Calculated properties

As measured, unstrained ZnMoO4 (P2/c) has a highest zone-centre phonon of 878 cm⁻¹ (powder, FT-Raman).
Task: estimate the PET-OMat-S (machine-learned potential) result for ZnMoO4 [P2/c] (-4.5% biaxial strain in the (100) plane, other dimensions held) (remark: without LO-TO splitting).
Answer: highest phonon wavenumber at q = 0 (without LO–TO splitting) 850 cm⁻¹

Task: estimate the HSE06 result for the titanium gallium antimonide TiGaSb [P4/nmm].
Answer: near-Fermi-level density of states (DOS, window half-width ≈ 0.2 eV) 0.669 states/eV per atom

In the lab, unstrained Sc2O2S (P63/mmc) shows a volume of 13.43 Å³/atom (diffraction).
Task: estimate the r2SCAN result for Sc2O2S [P-3m1] (-1.5% uniaxial strain along [0001]).
Answer: volume 13.5 Å³/atom

Task: estimate the HSE12s result for Ca3FeCu2O6 [C2/m] (remark: doubtful).
Answer: volume 11.9 Å³/atom